Simulation summary

mTASK gives α-PbO in P4/nmm (-1.5% biaxial strain in the (110) plane) a calculated lowest direct band-gap energy E_dir of 3.423 eV. In experiments on unstrained PbO (P4/nmm), the smallest direct gap is 2.84 eV (300 K, optical absorption).
WC predicts that Ga5BSb6 in Pmm2 (remark: doubtful: it includes the strain energy of another functional's geometry) has a formation energy of 0.01 eV atom⁻¹.
MS-PBEl predicts that SrGa2B2O7 in R32 has a calculated lowest direct band-gap energy E_dir of 4.481 eV.
r2SCAN gives Ir3NiSi2 in P-4m2 a lattice constant a of 3.914 angstrom, a cell parameter along the c axis of 5.551 angstrom, a crystallographic density D_x of 13.50 g cm⁻³ and a mean distance to the closest neighbouring atom of 2.398 angstrom.